First-principles data

Compound & Space group & System & experimental value & Theory & Remark & Result \\
\hline
Sb2Fe2Al2O9 & Pbam & - & - & PBE+U & - & lattice constant a 8.084 Å; lattice constant b 8.256 Å; lattice constant c 5.926 Å \\
SnGe$_{3}$ & P$\bar{4}$m2 & - & - & revPBE & - & density of states within about 0.2 eV of the Fermi level 0.067 states/eV per atom \\
Mn$_{3}$Sn & P6$_{3}$/mmc & -1% biaxial strain in the (0001) plane & - & DFT-PBE & doubtful & density of states within about 0.2 eV of the Fermi level 0.753 states/eV per atom; spin polarisation near the Fermi level -3.32 % \\
K$_{2}$WO$_{4}$ & C2/m & -0.8% biaxial strain in the (001) plane & - & DFT-PBEsol & - & calculated smallest direct gap 4.801 eV \\
Sc$_{2}$AlN$_{3}$ & C2/c & - & - & DFT (LDA) & - & hole mass (harmonic mean over directions) 0.402 m_e \\
Ti2Nb2CoRu3 & Fmmm & -2.25% biaxial strain in the (100) plane & - & rev-vdW-DF2 & doubtful & density of states within about 0.2 eV of the Fermi level 1.118 states/eV per atom \\
MgFeAs2O7 & C2 & - & - & PBE+U & - & volume 12.5 Å³/atom \\
TeSeO$_{6}$ & Pmma & - & - & DFT-PBE & doubtful & formation energy -0.25 eV/atom \\
Sb$_{2}$SeTe$_{2}$ & - & sheet, +0.8% biaxial strain in its plane & - & HSE06@PBE & doubtful & electron affinity 3.97 eV \\
NaScO2 & I41/amd & at 6 GPa & - & DFT-PBEsol & without LO-TO splitting & highest zone-center phonon frequency 510 cm-1 \\
Ti$_{2}$Ta$_{2}$Ru$_{5}$Al & Amm2 & -1% uniaxial strain along [001] & - & DFT-r2SCAN & - & lattice constant a 3.112 Å; lattice constant b 4.385 Å; lattice constant c 21.59 Å; density 11.16 g/cm³; mean distance to the nearest neighbour 2.633 Å; shortest distance from Ru to its first shell of neighbours 2.599 Å \\
Ba$_{3}$SrZr$_{2}$Nb$_{2}$O$_{12}$ & I4mm & -0.5% uniaxial strain along [001] & - & PET-OMAD-S (machine-learned potential) & - & energy relative to the unstrained cell 0.323 meV/atom; uniaxial stress, positive in tension -1.493 GPa \\
SiSn & P3m1 & - & - & DFT-PBEsol & without LO-TO splitting & highest zone-center phonon frequency 443 cm-1 \\
PbNdV2O5 & P4/mmm & - & - & PET-OMat-S (machine-learned potential) & - & lowest optical phonon at the zone centre (negative if imaginary) -146.2 cm⁻¹ \\
KBaFe4As4 & C2/m & - & - & DFT-PBEsol & - & net magnetic moment 0.17 μB/atom \\
SrMgGe & F$\bar{4}$3m & - & - & vdW-DF-cx & without LO-TO splitting & highest zone-center phonon frequency 209 cm-1 \\
BaSrOSe & P4/mmm & - & - & DFT-PBE & without LO-TO splitting & highest zone-center phonon frequency 189 cm-1 \\
cubic perovskite LaScO$_{3}$ & Pm$\bar{3}$m & - & LaScO3 (Pnma): volume = 13.31 Å³/atom (diffraction) & MACE-MPA-0+D3(BJ) (machine-learned potential) & - & volume 13.2 Å³/atom \\
Mg$_{5}$HgO$_{6}$ & C2/m & - & - & PBE0@PBE & - & calculated band gap 3.29 eV \\
α-cristobalite-like CO$_{2}$ & - & - & CO2 (Pa-3): volume = 14.82 Å³/atom (150 K, diffraction) & CHGNet 0.3.0 (machine-learned potential) & - & volume 7.8 Å³/atom \\
Pb2ZrTiO6 & P4mm & +1.5% uniaxial strain along [100] & - & PET-OMAD-S+D3(BJ) (machine-learned potential) & - & energy relative to the unstrained cell 1.520 meV/atom; uniaxial stress, positive in tension 2.555 GPa \\
Ni$_{3}$Cu$_{3}$Sn$_{2}$ & Pm & at 3 GPa & - & DFT-PBE & - & lattice constant a 5.323 Å; lattice constant b 4.293 Å; lattice constant c 5.368 Å; density 9.340 g/cm³; mean distance to the nearest neighbour 2.565 Å; shortest distance from Ni to its first shell of neighbours 2.559 Å \\
HfZrGe$_{2}$O$_{8}$ & C222 & - & - & HSEsol & - & calculated smallest direct gap 4.714 eV \\
MoS$_{2}$ & - & sheet, -1.6% biaxial strain in its plane & - & DFT-PBEsol & - & lowest optical phonon at the zone centre (negative if imaginary) 288.3 cm⁻¹ \\
La$_{3}$Sc$_{3}$Tl$_{2}$C$_{2}$ & P$\bar{4}$m2 & +1.5% biaxial strain in the (001) plane & - & PET-OMat-S (machine-learned potential) & - & energy relative to the unstrained cell 3.856 meV/atom; mean in-plane stress, positive in tension 1.699 GPa \\
GeSSe & - & sheet & - & DFT-PBEsol & without LO-TO splitting & highest zone-center phonon frequency 362 cm-1 \\
Ba2ZrSnO6 & P4/mmm & -0.5% uniaxial strain along [100] & - & DFT-r2SCAN & doubtful & hole mass (harmonic mean over directions) 1.413 m_e \\
ZrTi$_{3}$Se$_{8}$ & P$\bar{4}$m2 & - & - & DFT-r2SCAN & - & formation energy -1.17 eV/atom \\
Zr$_{2}$S$_{3}$Se & P3m1 & - & - & MACE-MPA-0+D3(BJ) (machine-learned potential) & - & lowest optical phonon at the zone centre (negative if imaginary) 20.37 cm⁻¹ \\
PdSi & P2$_{1}$3 & - & - & vdW-DF-C09 & - & density of states within about 0.2 eV of the Fermi level 0.295 states/eV per atom \\
Bi2Te2Se & - & sheet, +0.75% biaxial strain in its plane & - & PET-MAD-S 1.6 (machine-learned potential) & - & energy relative to the unstrained cell 0.728 meV/atom; mean in-plane stress, positive in tension 0.471 N/m \\
MnFePd$_{2}$ & I$\bar{4}$m2 & - & - & DFT-PBE & not the ground state & volume 14.5 Å³/atom \\